Calculated properties

We ran DFT-PBEsol on ZrPb2 in P2_1/m and found that its density of states within about 0.4 eV of the Fermi level is 0.438 states/eV per atom.
When MoSi2-type Au2Al in I4/mmm (under biaxial strain of +0.5% in the (001) plane) is calculated with EAM (force field), the energy relative to the unstrained cell is 0.192 meV/atom and the mean in-plane stress, positive in tension is 0.361 GPa.
When Nb2AuC in R3m is calculated with hybrid DFT (HSE06) (remark: without LO-TO splitting), the highest zone-center phonon frequency is 672 cm-1.
When Cs3TlF4 in R3m (under biaxial strain of +1% in the (0001) plane) is calculated with DFT (r2SCAN), the calculated band gap is 4.6 eV.
We ran DFT-PBEsol on ZrNbAlC in P6_3mc (remark: without LO-TO splitting) and found that its highest zone-center phonon frequency is 618 cm-1.
We ran N12 on Ti3TaO in Pm-3m and found that its formation energy is -1.1 eV/atom.
When ZnHfN2 in R-3m is calculated with DFT (r2SCAN) (remark: without LO-TO splitting), the highest zone-center phonon frequency is 643 cm-1.
We ran GW (G0W0@HSE06) on ZrRhP in F-43m and found that its calculated band gap is 2.0 eV.
When AgGaSe2 in R-3m (in the AgInSe2 lattice) is calculated with DFT (LDA) (remark: without LO-TO splitting), the highest zone-center phonon frequency is 167 cm-1. As measured, unstrained AgGaSe2 (I-42d) has a highest zone-centre phonon of 252.1 cm⁻¹ (polarised infrared spectroscopy).
We ran PET-OMat-S (machine-learned potential) on ScPd2AgGa2 in P-3m1 and found that its bulk modulus is 107 GPa.
We ran DFT-PBEsol on Cd3Mg3S2Se4 in P3m1 and found that its lowest optical phonon at the zone centre (negative if imaginary) is 23.21 cm⁻¹.
When CaLu2O4 in Fd-3m is calculated with DFT-PBEsol (remark: doubtful), the hole mass (harmonic mean over directions) is 1.668 m_e.
We ran HSE06+D3(BJ) on H2InI5 in P1 and found that its calculated band gap is 3.2 eV.
When ZrHf2S3Se3 in P3m1 is calculated with r2SCAN+D3(BJ) (remark: without LO-TO splitting), the highest zone-center phonon frequency is 331 cm-1.
When PdCd2 in I4/mcm (in the PdIn2 lattice) is calculated with mBEEF, the density of states within about 0.4 eV of the Fermi level is 0.294 states/eV per atom.
When TaNb2P5 in Cmc2_1 is calculated with PET-OMat-S (machine-learned potential), the shear modulus (Hill average) is 40.11 GPa, the Young's modulus (Hill average) is 98.68 GPa, the Poisson's ratio (Hill average) is 0.230, the longitudinal speed of sound in a polycrystal is 4.479 km/s, the transverse speed of sound in a polycrystal is 2.652 km/s and the elastic Debye temperature is 327.9 K.